Computed values

* MoHf₃N₄ [P-6m2]: DFT (PBE) formation energy -1.26 eV per atom
* ordered K₀.₅Li₀.₅I [P4/mmm]: DFT (PBEsol) density 3.475 g/cm³, mean distance to the nearest neighbour 3.294 Å, mean distance from K to its 6 nearest neighbours 3.297 Å, mean distance from Li to its 6 nearest neighbours 3.297 Å
* Hf₂TaC₃ [P-3m1]: r2SCAN meta-GGA bulk modulus 277 GPa
* cubic BAs [F-43m], at 12 GPa: PET-OMat-S (machine-learned potential) volume 12.9 Å³ per atom [lab value: BAs (F-43m) at ambient pressure: volume 13.63 Å³/atom (diffraction)]
* NaNCS [R3m]: DFT (PBEsol) calculated smallest direct gap 4.221 eV
* Ti₄C₃N [Pm-3m]: revPBE (remark: doubtful: it includes the strain energy of another functional's geometry) formation energy -1.15 eV per atom
* ordered Ga₀.₂₅In₀.₇₅N [R-3m]: DFT (PBEsol) calculated band gap 0.32 eV
* half-Heusler TiNiGe [F-43m]: DFT-LDA elastic constant C44 105.4 GPa, Poisson's ratio (Hill average) 0.267, longitudinal speed of sound in a polycrystal 6.576 km/s, transverse speed of sound in a polycrystal 3.706 km/s, elastic Debye temperature 507.4 K
* Al₂CuPt [P3m1]: optB88-vdW (remark: doubtful) mean Fermi velocity 6.955 10⁵ m/s
* wurtzite BeS [P63mc]: DFT (PBEsol) mean electron effective mass 0.41 electron masses
* pyrite iron disulphide [Pa-3], at p = 5 GPa: DFT (PBEsol) (remark: doubtful: the gap is so narrow that the bands may be inverted) mean electron effective mass 0.33 electron masses
* Al₃Pt₂ [P-3m1], (0001)-plane biaxial strain: +3%, cell clamped out of plane: MACE-MPA-0 (machine-learned potential) energy relative to the unstrained cell 28.66 meV/atom, mean in-plane stress, positive in tension 8.726 GPa
* Li3Sb [Fm-3m], -0.8% uniaxial strain along [110]: GLLB-SC (remark: doubtful: the result may have an error that comes from the set-up or the analysis) mean electron effective mass 0.36 electron masses
* KSnBi [P63mc]: DFT (PBEsol) elastic constant C44 12.60 GPa, Poisson's ratio (Hill average) 0.258, longitudinal speed of sound in a polycrystal 2.653 km/s, transverse speed of sound in a polycrystal 1.514 km/s, elastic Debye temperature 149.3 K
* RhCuAl2 [P3m1], on the lattice of AgCuAl2: DFT (PBEsol) resistivity from phonons at 300 K (in the basal plane) 16.44 μΩ cm, resistivity from phonons at 300 K (along c) 15.78 μΩ cm, electron-phonon coupling constant λ 0.591, electrons' mean free path at 300 K 6.493 nm
* cubic aluminium phosphide: rev-vdW-DF2 volume 20.7 Å³ per atom
* Ba2NH [R-3m], +1% biaxial strain in the (0001) plane, other dimensions held: DFT (PBEsol) mean distance to the nearest neighbour 2.815 Å, shortest distance from N to its first shell of neighbours 2.753 Å, longest distance from N to its first shell of neighbours 2.753 Å
* AlCuPt₂ [I-4m2]: SevenNet-l3i5 (machine-learned potential) lowest optical phonon at the zone centre (negative if imaginary) 76.04 cm⁻¹
* magnesia: HSE06@PBE calculated band gap 6.47 eV [lab value: band gap 7.8 eV (direct)]
* AlTiN₂ [P-4m2]: DFT (PBEsol) bulk modulus 200 GPa
* NbZrSi₂ [R-3m]: DFT (PBEsol) bulk modulus 140 GPa
* LuAu2 [I4/mmm], on the lattice of ScAu2: DFT (PBEsol) elastic constant C13 139.8 GPa, elastic constant C33 324.1 GPa, elastic constant C44 74.90 GPa, Drude plasma energy (mean over directions) 5.295 eV, Drude plasma energy (in the basal plane) 5.427 eV, Drude plasma energy (along c) 5.019 eV
* GaBSb₂ [P-4m2]: DFT (PBEsol) volume 22.9 Å³ per atom
* B11 AgZr, [110] axis strained uniaxially by +3.6%: DFT (PBEsol) volume 19.7 Å³ per atom [lab value: unstrained AgZr (P4/nmm): volume 19.85 Å³/atom (diffraction)]
* hcp magnesium metal [P6₃/mmc]: DFT (PBE) density of states within about 0.2 eV of the Fermi level 0.381 states/eV per atom, mean Fermi velocity 9.950 10⁵ m/s
* NiAs-type nickel(II) telluride [P6₃/mmc]: DFT (PBE) density of states within about 0.2 eV of the Fermi level 0.659 states/eV per atom, mean Fermi velocity 4.626 10⁵ m/s
* Ag2Cd [R-3m], on the lattice of Ag2In: DFT (PBEsol) mean distance to the nearest neighbour 2.888 Å, mean distance from the Cd site to its 12 nearest neighbours 2.994 Å
* zircon lutetium orthovanadate: PET-OMAD-S (machine-learned potential) (remark: without LO-TO splitting) highest zone-center phonon frequency 853 cm⁻¹ [lab value: highest zone-centre phonon 901 cm⁻¹ (Raman)]
* LiCu2Al [Fm-3m]: DFT (PBEsol) calculated band gap 0.00 eV
* c-boron nitride, +1% (001) biaxial strain: BLYP volume 6.2 Å³ per atom [lab value: unstrained BN (F-43m): volume 5.91 Å³/atom (diffraction)]
* CdSnS2 [P-4m2]: DFT-LDA hole mass (harmonic mean over directions) 0.773 m_e
* InGaNAs [R3m]: PET-OMat-S (machine-learned potential) elastic constant C44 25.85 GPa, Poisson's ratio (Hill average) 0.397, Vickers hardness (empirical estimate) 2.223 GPa, longitudinal speed of sound in a polycrystal 3.845 km/s, transverse speed of sound in a polycrystal 1.591 km/s, elastic Debye temperature 199.0 K